Q: What does SevenNet-0 (machine-learned potential) give for Al1 Mg6 Sn1 (P4/mmm) (+1% equibiaxial strain in (100))?
A: The cell volume per atom is 22.0 Å³/atom.

Q: What does r2SCAN give for Pb5SSe2Te2 (R-3m) (R-3m order with 14% unlike pairs)?
A: The cell volume per atom is 30.9 Å³/atom.

Q: What does PBEsol give for Fe2 Mn3 Ni1 Pt2 (Pmm2)?
A: The cell volume per atom is 12.3 Å³/atom.

Task: estimate the r2SCAN result for Ga2 Hf1 Hg1 (P4/mmm).
Answer: cell volume per atom 18.1 Å³/atom

Q: What does MS-PBEl give for BaCa3S4 (Cmmm)?
A: The cell volume per atom is 26.4 Å³/atom.

Task: estimate the r2SCAN result for lanthanum manganese oxide (R-3) (remark: not the ground state).
Answer: cell volume per atom 12.0 Å³/atom
Experimentally, LaMnO3 (Pnma) has a volume of 12.12 Å³/atom (diffraction).

Q: What does PBEsol give for Ag4 Eu1 Sn1 (F-43m)?
A: The cell volume per atom is 20.2 Å³/atom.

Q: What does PET-OMat-S (machine-learned potential) give for Al4 Nb1 Ru5 (P4/mmm)?
A: The cell volume per atom is 14.1 Å³/atom.

Q: What does PET-OMAD-S (machine-learned potential) give for Ag2 S1 Se2 Ti1 (Cmc21)?
A: The cell volume per atom is 22.9 Å³/atom.

Q: What does r2SCAN give for Ni4Zn3 (I4/mmm)?
A: The cell volume per atom is 11.6 Å³/atom.

Task: estimate the GFN1-xTB (tight binding) result for S2 Se2 Ti1 W1 (P-3m1) (-0.5% equibiaxial strain in (0001)) (remark: doubtful: it relaxed to a cell whose proportions differ from the given one's by over 8%).
Answer: cell volume per atom 17.4 Å³/atom

Q: What does r2SCAN give for Co2 Pd1 Se4 (P1) (P1 ordering)?
A: The cell volume per atom is 17.5 Å³/atom.